DFT results

r2SCAN run on simple cubic Sb finished: unit-cell parameter a = 3.094 Å, mass density = 6.826 g/cm3, mean nearest-neighbour distance = 3.094 Å [expt.: a = 3.16 Å (diffraction); Sb (hexagonal, R-3m): density = 6.69 g/cm³ (293 K)]
r2SCAN run on SrTiH4 in R-3m, at 2 GPa finished: unit-cell parameter a = 3.480 Å, c-axis length = 17.87 Å, mass density = 3.710 g/cm3, mean nearest-neighbour distance = 1.995 Å, min. H–1NN distance = 1.852 Å, d_max from H to its first coordination shell = 2.538 Å
PBEsol run on Fe2AlB2 in Cmmm finished: unit-cell parameter a = 2.895 Å, cell length b = 11.00 Å, c-axis length = 2.795 Å, mass density = 5.983 g/cm3, mean nearest-neighbour distance = 1.996 Å [expt.: a = 2.923, b = 11.046, c = 2.875 Å (diffraction, on the paper's own axes)]
r2SCAN run on Au2InBi2 in P63/mmc, at 8 GPa finished: unit-cell parameter a = 4.605 Å, c-axis length = 13.14 Å, mass density = 12.75 g/cm3, mean nearest-neighbour distance = 2.792 Å, min. In–1NN distance = 2.977 Å, d_max from In to its first coordination shell = 2.977 Å
r2SCAN+D3(BJ) run on C₆NH₆Br₃ in P2₁/m, monoclinic, biaxially strained by -2% in the (001) plane finished: unit-cell parameter a = 8.124 Å, cell length b = 6.366 Å, c-axis length = 8.631 Å, mass density = 2.565 g/cm3, mean nearest-neighbour distance = 1.300 Å, min. H–1NN distance = 1.037 Å
r2SCAN run on yttrium scandium gallium nitride YScGaN₃ in Imm2, orthorhombic finished: unit-cell parameter a = 3.209 Å, cell length b = 4.694 Å, c-axis length = 9.554 Å, mass density = 5.668 g/cm3, mean nearest-neighbour distance = 2.202 Å, min. Ga–1NN distance = 2.129 Å
HSE06+D3 run on InSb3S2Te4 in Pm, +2% biaxial strain in the (001) plane finished: unit-cell parameter a = 7.344 Å, cell length b = 4.204 Å, c-axis length = 10.19 Å, mass density = 5.696 g/cm3, mean nearest-neighbour distance = 2.737 Å, min. In–1NN distance = 2.508 Å
r2SCAN run on rubidium magnesium chromium chloride RbMgCrCl₆ in P312, trigonal, moments aligned ferromagnetically finished: unit-cell parameter a = 6.294 Å, c-axis length = 7.384 Å, mass density = 2.455 g/cm3, mean nearest-neighbour distance = 2.476 Å